First-principles data

formula & symmetry & method & result & experiment \\
\hline
Cu4OF5 & P2/c & r²SCAN+U & ⟨V$_{Bader}$⟩(Cu) 10.5 Å3; ⟨V$_{Bader}$⟩(O) 11.4 Å3; ⟨V$_{Bader}$⟩(F) 12.4 Å3 & - \\
Ti6CoSn2 & P-62m & r²SCAN & electron occupation of the 5p subshell per tin atom 3.2; occupied Sn 5p band center relative to the Fermi level -3.04 eV & - \\
KZnNpSe3 & Cmcm & r²SCAN+rVV10 & minimum zinc–selenium bond distance d$_{min}$ 2.42 Å; minimum neptunium–selenium bond distance d$_{min}$ 2.93 Å; minimum potassium–selenium bond distance d$_{min}$ 3.32 Å & - \\
BaAgSbSe3 & P21/m & r²SCAN+rVV10 & atomic volume 27.6 Å^3/atom & - \\
Ag2MnSbS4 & Pmn21 & r²SCAN & ⟨V$_{Bader}$⟩(Ag) 22.2 Å3; ⟨V$_{Bader}$⟩(Mn) 13.7 Å3; ⟨V$_{Bader}$⟩(Sb) 23.4 Å3; ⟨V$_{Bader}$⟩(S) 27.2 Å3 & - \\
LiAgO & I4/mmm & r²SCAN & electron effective mass in the ab plane 0.52 m₀; electron effective mass m$_{e}$* along the c direction 2.0 m₀ & - \\
Y2CuAg & Fm-3m & r²SCAN & atomic volume 22.4 Å^3/atom & - \\
CaMgZnIn & F$\bar{4}$3m & r²SCAN & shear modulus G 24.7 GPa; E-modulus 62.5 GPa; transverse contraction ratio 0.27; crystallographic density D$_{x}$ 4.48 g/cm3; bulk modulus 44.5 GPa; universal anisotropy index A^U 1.5 & - \\
SrMgIn$_{2}$Ga$_{2}$ & P$\bar{3}$m1 & r²SCAN & hyperbolic spectral bandwidth Δ(ħω) 0.00 eV; average interband ε₂ between 800 and 2500 nm 32 & - \\
Sb$_{4}$O$_{5}$Cl$_{2}$ & P2$_{1}$/c & r²SCAN+rVV10 & mean Bader charge on antimony atoms 1.98 e; mean Bader charge on oxygen atoms -1.30 e; mean Bader charge on chlorine atoms -0.73 e & - \\
Rb$_{2}$TeS$_{3}$ & P2$_{1}$/c & r²SCAN+rVV10 & electron occupation of the 4p subshell per rubidium atom 6.0; rubidium 4p band centre (filled states only, valence band top at zero) -9.71 eV; electron occupation of the 5s subshell per tellurium atom 1.8; tellurium 5s band centre (filled states only, valence band top at zero) -11.37 eV; electron occupation of the 5p subshell per tellurium atom 3.2; electron occupation of the 3p subshell per sulfur atom 4.9 & - \\
TaNi$_{6}$Zn & P$\bar{6}$m2 & r²SCAN & absorptive part of the interband relative permittivity at 0.5 eV 74; absorptive part of the interband relative permittivity at 0.75 eV 72; absorptive part of the interband relative permittivity at 1 eV 62; absorptive part of the interband relative permittivity at 1.25 eV 44; absorptive part of the interband relative permittivity at 1.5 eV 35; absorptive part of the interband relative permittivity at 2 eV 31 & - \\
Co$_{4}$Ni$_{3}$Pt & Pmma & r²SCAN & atomic volume 11.4 Å^3/atom & - \\
Li$_{3}$CoMnO$_{6}$ & C2 & r²SCAN+U & net spin moment 0.09 μ_B/atom & - \\
Ag$_{3}$S$_{2}$ & Fdd2 & r²SCAN & electron occupation of the 4d subshell per silver atom 9.7; occupied Ag 4d band center relative to the Fermi level -4.04 eV; electron occupation of the 3p subshell per sulfur atom 4.8; occupied S 3p band center relative to the Fermi level -3.39 eV & - \\
Cs$_{2}$I$_{3}$O$_{8}$(IO$_{3}$) & P6$_{3}$ & r²SCAN & electron effective mass in the ab plane 1.9 m₀; electron effective mass m$_{e}$* along the c direction 35 m₀ & - \\
NbWB$_{2}$ & Amm2 & r²SCAN & reflectance (λ = 450 nm) 48 %; reflectance (λ = 550 nm) 51 %; reflectance (λ = 633 nm) 54 %; reflectance (λ = 650 nm) 55 % & - \\
CrNi6In & P4/mmm & r²SCAN & net spin moment 0.17 μ_B/atom & - \\
cobalt trifluoride (CoF$_{3}$) & I4/mcm & r²SCAN+U & main component V$_{zz}$ of the EFG tensor at Co 19.4 ×10²¹ V/m²; asymmetry parameter η of the Co EFG tensor 0.29; magnitude of C$_{Q}$(Co) 197 MHz; highest nuclear quadrupole resonance frequency of cobalt 41.8 MHz & - \\
Na$_{2}$ScSbSe$_{4}$ & P2/m & r²SCAN+rVV10 & minimum scandium–selenium bond distance d$_{min}$ 2.73 Å; minimum antimony–selenium bond distance d$_{min}$ 2.84 Å; minimum sodium–selenium bond distance d$_{min}$ 2.94 Å & - \\
Ag2Ga6Al & R3 & r²SCAN & Ag 4d PDOS at E$_{F}$ (states/eV/Ag atom) 0.061; Ga 4s PDOS at E$_{F}$ (states/eV/Ga atom) 0.10; Ga 4p PDOS at E$_{F}$ (states/eV/Ga atom) 0.28; Al 3p PDOS at E$_{F}$ (states/eV/Al atom) 0.25 & - \\
Ba$_{2}$PdZrSe$_{5}$ & Cmc2$_{1}$ & r²SCAN+rVV10 & Ba 5d PDOS at E$_{F}$ (states/eV/Ba atom) 0.054; Pd 4d PDOS at E$_{F}$ (states/eV/Pd atom) 0.83; Zr 4d PDOS at E$_{F}$ (states/eV/Zr atom) 0.23; Se 4p PDOS at E$_{F}$ (states/eV/Se atom) 0.39 & - \\
Y$_{3}$Ni$_{2}$Ga$_{9}$ & Immm & r²SCAN & Y 4d PDOS at E$_{F}$ (states/eV/Y atom) 0.56; Ni 3d PDOS at E$_{F}$ (states/eV/Ni atom) 0.34; Ga 4s PDOS at E$_{F}$ (states/eV/Ga atom) 0.032; Ga 4p PDOS at E$_{F}$ (states/eV/Ga atom) 0.16 & - \\
KYCdCl$_{6}$ & P$\bar{3}$1c & r²SCAN+rVV10 & electron effective mass in the ab plane 0.82 m₀; electron effective mass m$_{e}$* along the c direction 5.9 m₀ & - \\
Ta$_{2}$MoIr & P4/mmm & r²SCAN & Ta 5d PDOS at E$_{F}$ (states/eV/Ta atom) 0.52; Mo 4d PDOS at E$_{F}$ (states/eV/Mo atom) 0.26; Ir 5d PDOS at E$_{F}$ (states/eV/Ir atom) 0.51 & - \\
CaAl$_{2}$O(BO$_{3}$)$_{2}$ & R$\bar{3}$c & r²SCAN & enthalpy of formation -3.07 eV per atom & - \\
C16H10BrNO2 & P-1 & r²SCAN+rVV10 & electron effective mass for density of states calculations 6.8 m₀; effective DOS N$_{c}$ (T = 300 K) 4.5e+20 cm⁻³; ΔE to next CB 0.12 eV; effective mass of a hole (m*$_{h}$) 11 m₀; valence band DOS mass 9.9 m₀; valence-band effective DOS at 300 K 7.8e+20 cm⁻³ & - \\
BaAlSi$_{4}$O$_{3}$N$_{5}$ & Cmc2$_{1}$ & r²SCAN & magnitude of C$_{Q}$(Al) 11.0 MHz; highest nuclear quadrupole resonance frequency of aluminum 3.08 MHz & - \\
Pd5Sn2 & Ibam & r²SCAN & main component V$_{zz}$ of the EFG tensor at Sn -6.96 ×10²¹ V/m²; asymmetry parameter η of the Sn EFG tensor 0.27 & - \\
Cu2AlGeTe4 & I-42m & r²SCAN+rVV10 & Cu 3d PDOS at E$_{F}$ (states/eV/Cu atom) 0.14; Al 3p PDOS at E$_{F}$ (states/eV/Al atom) 0.11; Ge 4s PDOS at E$_{F}$ (states/eV/Ge atom) 0.42; Ge 4p PDOS at E$_{F}$ (states/eV/Ge atom) 0.092; Te 5s PDOS at E$_{F}$ (states/eV/Te atom) 0.018; Te 5p PDOS at E$_{F}$ (states/eV/Te atom) 0.39 & - \\
LiZn$_{2}$InTe$_{4}$ & I$\bar{4}$2m & r²SCAN shifted to the HSE06 gap + spin-orbit coupling & calculated absorption onset energy minus bandgap 0.05 eV; photon energy at which the direct absorption coefficient reaches 10 μm⁻¹ 2.77 eV; direct absorption coefficient at 589 nm 1.7 per μm; ideal solar cell efficiency η (thickness L = 0.5 μm, direct absorption) 21.0 % & - \\
Hg6SnP4Cl6 & P213 & r²SCAN & atomic volume 25.2 Å^3/atom & volume 24.56 Å³/atom (diffraction) \\